Simulation summary

Task: estimate the GGA-PBE result for Hf₂Co₂₁B₆ (Fm-3m, no. 225).
Answer: formation energy -0.3 eV per atom

Task: estimate the DFT-LDA result for BaSrPb₂O₆ (P4/mmm, no. 123).
Answer: atomic volume 15 Å3/atom

Experiment gives unstrained Hg2SO4 (P2/c) a volume of 16.59 Å³/atom (295 K, diffraction).
Q: What does r2SCAN+D3(BJ) give for Hg2SO4 (P2/c) (-1% biaxial strain in the (001) plane)?
A: The atomic volume is 16 Å3/atom.

When ZnAl2O4 (Fd-3m) is measured, the highest zone-centre phonon is 758 cm⁻¹ (single crystal, Raman).
Task: estimate the MACE-MPA-0 (machine-learned potential) result for ZnAl₂O₄ (I4/mmm, no. 139) (remark: without LO-TO splitting).
Answer: highest optical phonon frequency at Γ 887 cm^-1

Measurements on CuBiS2 (emplectite, Pnma) at ambient pressure find a density of 6.38 g/cm³.
Q: What does GGA-PBEsol give for CuBiS2 (P3m1) (at 6 GPa)?
A: The lattice constant a is 3.667 Å, the lattice constant c is 7.138 Å, the ρ is 6.726 g/cc and the nearest-neighbor distance averaged over all atoms is 2.320 Å.

Q: What does PET-MAD-S 1.6+D3(BJ) (machine-learned potential) give for HgInGaTe₄ (Aem2, no. 39)?
A: The formation energy is -0.4 eV per atom.

Q: What does PBE+D3(BJ) give for WTiS₃Te (P3m1, no. 156)?
A: The ρ is 6.566 g/cc, the nearest-neighbor distance averaged over all atoms is 2.470 Å, the lattice constant a is 3.243 Å, the lattice constant c is 12.65 Å and the ⟨dNN⟩ (Ti site, 6-fold coordination) is 2.592 Å.

Q: What does HSE06@PBE give for HfZr₂O₆ (P-3m1, no. 164) (at 4 GPa)?
A: The theoretical energy gap is 5.4 eV.

Task: estimate the PBE+D3(BJ) result for ZrTe₂ (P6₃/mmc, no. 194).
Answer: theoretical energy gap 0.0 eV

Task: estimate the DFT-LDA result for HfTi2Fe (P4/mmm).
Answer: lattice constant a 2.956 Å, lattice constant c 6.864 Å, ρ 9.140 g/cc and nearest-neighbor distance averaged over all atoms 2.618 Å

Task: estimate the MACE-MPA-0 (machine-learned potential) result for PtPdNi2Si4 (Pm) (-1% biaxial strain in the (001) plane).
Answer: atomic volume 14 Å3/atom

Q: What does GGA-PBE give for Pb₃Si₅ (R3m, no. 160)?
A: The formation energy is 0.4 eV per atom.

Q: What does PET-OMat-S (machine-learned potential) give for RuFe₃Pb₄ (R3, no. 146) (remark: doubtful: it relaxed to a cell whose proportions differ from the given one's by over 8%)?
A: The atomic volume is 20 Å3/atom.

In experiments on MgTe (P63mc), the volume is 32.42 Å³/atom (diffraction).
Task: estimate the PBE+D3 result for MgTe (Fm-3m) (started as rocksalt).
Answer: atomic volume 26 Å3/atom

Task: estimate the GGA-PBEsol result for CdMg₂ZnO₄ (Amm2, no. 38) (-2.4% equibiaxial strain in (001)).
Answer: atomic volume 13 Å3/atom

Q: What does rev-vdW-DF2 give for PbCuO2 (P4/nmm) (+0.8% biaxial strain in the (001) plane)?
A: The atomic volume is 16 Å3/atom.

Task: estimate the GGA-PBEsol result for TiNbCN (P-6m2, no. 187).
Answer: ρ 5.777 g/cc, nearest-neighbor distance averaged over all atoms 2.071 Å, lattice constant a 3.588 Å, lattice constant c 4.300 Å and ⟨dNN⟩ (Ti site, 4-fold coordination) 2.091 Å

Q: What does r2SCAN+rVV10 give for Sr₃CaNb₂O₉ (P-3m1, no. 164)?
A: The atomic volume is 14 Å3/atom.

Q: What does revTPSS give for Bi₂FeAlO₆ (R3, no. 146) (+0.8% equibiaxial strain in (11-20))?
A: The total magnetic moment per atom is 0.5 μ_B/atom.

Task: estimate the GGA-PBE result for NaLaRu₂O₆ (I-42m, no. 121).
Answer: total magnetic moment per atom 0.4 μ_B/atom

Task: estimate the GFN1-xTB (tight binding) result for a 2D sheet of W₂Mo₂S₅Se₃ (uniaxial strain εyy = +3.6%, y in-plane and ⊥ shortest lattice vector).
Answer: directionally averaged hole effective mass (harmonic mean) 1.261 mₑ, strain-induced change in total energy 10.58 meV/atom and 2D uniaxial stress σ (positive in tension) 2.943 N/m

Q: What does CHGNet 0.3.0 (machine-learned potential) give for PbCaHf₂O₆ (P4/mmm, no. 123) (at 3 GPa)?
A: The atomic volume is 14 Å3/atom.

Task: estimate the PET-OMAD-S (machine-learned potential) result for MgZn3S2Se2 (P3m1).
Answer: atomic volume 22 Å3/atom

When unstrained BaTiO3 (Pm-3m) is measured, the band gap is 3.41 eV (thermal gap from high-temperature equilibrium conductivity (above 600 C), conductivity minimum vs PO2).
Q: What does GGA-PBEsol give for cubic BaTiO3 (Pm-3m) (+3.6% shear strain between [001] and [110])?
A: The theoretical energy gap is 1.7 eV.

Task: estimate the GGA-PBE result for Nowotny–Juza LiZnN (remark: without LO-TO splitting).
Answer: highest optical phonon frequency at Γ 463 cm^-1

Q: What does MACE-MPA-0 (machine-learned potential) give for CuAu-I-type Ga₂AsSb?
A: The formation energy is -0.2 eV per atom.

Q: What does PET-OMat-S (machine-learned potential) give for TiWSi₄ (Amm2, no. 38)?
A: The atomic volume is 14 Å3/atom.

Task: estimate the HSE06@PBE result for GeSn5N8 (F-43m).
Answer: theoretical Eg^dir 1.456 eV

Q: What does r2SCAN meta-GGA give for SnSiO₄ (Cmmm, no. 65) (+0.8% [100] uniaxial strain)?
A: The atomic volume is 10 Å3/atom.

Measurements on NaSn2As2 (R-3m) find a volume of 25.55 Å³/atom (diffraction).
Q: What does r2SCAN meta-GGA give for NaSn₂As₂ (R-3m, no. 166)?
A: The atomic volume is 26 Å3/atom.

Q: What does r2SCAN meta-GGA give for GeSi₂O₆ (C222, no. 21) (+1% [001] uniaxial strain)?
A: The theoretical energy gap is 5.3 eV.

Experimentally, AgGaS2 (I-42d) has a volume of 21.15 Å³/atom (diffraction).
Task: estimate the CHGNet 0.3.0 (machine-learned potential) result for tetragonal AgGaS₂.
Answer: atomic volume 22 Å3/atom